Calculations on cubic Laves phase Zn2Zr with DFT-PBEsol yield a mean density of states in a window of roughly ±0.4 eV centred on EF of 0.952 states/eV per atom.
With DFT-PBE, we obtain for a (10-10)-oriented hexagonal NbC surface (P6_3/mmc, No. 194) (8.1 Å slab) a mean density of states in a window of roughly ±0.2 eV centred on EF of 0.487 states/eV per atom.
Calculations on rhombohedral Tl3AsSe3 (R3m, No. 160) with DFT-r2SCAN yield an a-axis lattice constant of 10.06 Å, a cell parameter along the c axis of 7.214 Å, a D_calc of 7.290 g/cm³, a mean nearest-neighbour distance of 2.732 Å and a mean nearest-neighbor distance dNN(Se) of 2.403 Å. In the lab, Tl3AsSe3 (R3m) shows a = 9.8, c = 7.08 Å and a density of 7.7 g/cm³.
With DFT (LDA), we obtain for a (100)-oriented monoclinic Al5In2 surface (C2/m, No. 12) (8.9 Å slab) a mean nearest-neighbour distance of 2.800 Å, a separation of the film's two opposite outermost atomic planes of 8.111 Å and a min. internuclear distance of 2.715 Å.
With DFT-PBEsol, we obtain for a Hf_V center in A15 V3Si (Pm-3n, No. 223) (1 in every 24 substituted) a substitutional energy of 1.09 eV.
With DFT-PBE, we obtain for L12 AgAu3 (Pm-3m) an average volume per atom of 17.8 A^3/atom.
Calculations on a neutral Va_Si center (next to 4 Hf and 4 Si) in ZrSi2-type HfSi2 (30-atom host supercell, Hf-rich regime) with optB88-vdW (remark: doubtful: it includes the strain energy of another functional's geometry) yield a defect formation energy of 0.54 eV.
With HSE06@PBE, we obtain for a (001)-oriented tetragonal ZnCaF4 surface (I4_1/a, No. 88) (5.5 Å slab) an E_vac − E_VBM of 10.17 eV.
With PET-OMat-S (machine-learned potential), we obtain for a Cl_Se center (site 3 of 4) in a sheet of CrTa3Se8 (1 in every 24 substituted) a substitutional energy of -0.99 eV.
Calculations on a (010)-oriented monoclinic NbTaCN surface (Cm, No. 8) (9.0 Å slab) with DFT-r2SCAN (remark: doubtful: it includes the strain energy of another functional's geometry) yield a γ_surf of 2.86 J m⁻².
With DFT-PBEsol, we obtain for a (11-20)-oriented rhombohedral In2CTe surface (R3m, No. 160) (5.9 Å slab) a γ_surf of 0.65 J m⁻².
With RPBE, we obtain for tetragonal PbZn (P4/mmm, No. 123) (remark: doubtful: the cell and its end members may not have kept one structure) a mixing energy relative to Pb and Zn in the Fm-3m structure of 199.0 meV per atom.
With AM05, we obtain for orthorhombic NbYO4 (Cmmm, No. 65) an average volume per atom of 13.2 A^3/atom. Experimentally, NbYO4 (C2/c) has a volume of 12.22 Å³/atom (diffraction).
With DFT-PBE, we obtain for a Se_Te center (site 3 of 3) in trigonal Mg4STe3 (P3m1, No. 156) (1 in every 12 substituted) (remark: doubtful) a calculated width of the largest electronic gap close to EF of 1.815 eV.
Calculations on a sheet of 1T-SnSe2 (P-3m1) (4 layers) with HSEsol yield a calculated direct band gap of 1.474 eV. Experiment gives bulk SnSe2 (CdI2 type (C6), P-3m1) a smallest direct gap of 1.62 eV (direct transition, optical absorption).
Calculations on a (010)-oriented monoclinic Al3GaAs3Sb surface (Cm, No. 8) (6.1 Å slab) with PBE0@PBE (remark: doubtful: the step to a band edge, which was taken from another method's bands, may not hold here) yield an E_vac − E_VBM of 5.83 eV.
Calculations on monoclinic ZnHgSe2O8 (Pm, No. 6) with PBE+D3(BJ) yield a me* of 0.30 mₑ.
With DFT-PBEsol, we obtain for a (11-20)-oriented rhombohedral CdSiAs2 surface (R3m, No. 160) (6.1 Å slab) a mean nearest-neighbour distance of 2.411 Å, a separation of the film's two opposite outermost atomic planes of 4.973 Å and a min. internuclear distance of 2.308 Å.
With DFT-PBE, we obtain for orthorhombic AlInN2 (Pmn2_1, No. 31) a maximum zone-centre vibrational frequency of the computational cell of 703.9 cm-1.
With DFT-PBEsol, we obtain for monoclinic SnGe2Si11C2 (Cm, No. 8) a mean density of states in a window of roughly ±0.4 eV centred on EF of 0.169 states/eV per atom and a Ge3Si11C2–Sn3Si11C2 mixing energy (Cm endmembers as reference) of 21.59 meV per atom.
With DFT (LDA), we obtain for a sheet of Mo2S3Se (Cm) (2 layers) (remark: doubtful) an electron affinity χ of 4.23 eV.
Calculations on a (001)-oriented monoclinic GeSnO4 surface (P2_1/c, No. 14) (10.3 Å slab) with rigid-ion Morse (force field) yield a γ_surf of 1.95 J m⁻².
With DFT (LDA), we obtain for monoclinic Mo3WS3Te5 (Cm, No. 8) a calculated width of the largest electronic gap close to EF of 0.462 eV and a calculated energy of the lowest unoccupied state relative to the highest occupied state of 0.462 eV.
Calculations on a (110)-oriented monoclinic KHS surface (P2_1/m, No. 11) (9.5 Å slab) with PBE+D3(BJ) (remark: doubtful: it includes the strain energy of another functional's geometry) yield a γ_surf of 0.22 J m⁻².
With PET-OMat-S (machine-learned potential), we obtain for a (001)-oriented MnP-type NiSi surface (Pnma, No. 62) (5.5 Å slab) a γ_surf of 1.78 J m⁻².
Calculations on a (110)-oriented MgAgAs-type SnAuLu surface (11.8 Å slab) with vdW-DF-C09 yield a mean density of states in a window of roughly ±0.2 eV centred on EF of 0.434 states/eV per atom.
Calculations on a neutral Va_N center (next to 1 Si) in rhombohedral ZnSiN2 (R3m, No. 160) (28-atom supercell) with DFT-PBEsol (remark: doubtful) yield a total magnetic moment per cell of 0.995 μ_B.
Calculations on SrCuNiAs2 (I-4m2) with DFT (LDA) yield a mean density of states in a window of roughly ±0.2 eV centred on EF of 0.378 states/eV per atom.
Calculations on a nanosheet of trigonal ZrTe2 (P-3m1, No. 164) (5L) with DFT (LDA) yield a mean density of states in a window of roughly ±0.2 eV centred on EF of 0.339 states/eV per atom.
Calculations on rhombohedral AuPt (R-3m, No. 166) with EAM (force field) yield an average volume per atom of 17.1 A^3/atom.
Calculations on zinc-blende SiGe (F-43m) with DFT (LDA) yield a longitudinal wave velocity of the polycrystalline aggregate of 6.449 km s⁻¹, a transverse sound velocity vt of the polycrystalline aggregate of 3.918 km s⁻¹ and an elastic-constant Debye temperature TD of 470.2 K.
Calculations on a (10-10)-oriented hexagonal ZnCo surface (P6/mmm, No. 191) (15.5 Å slab) with PET-OMat-S (machine-learned potential) yield a γ_surf of 1.25 J m⁻².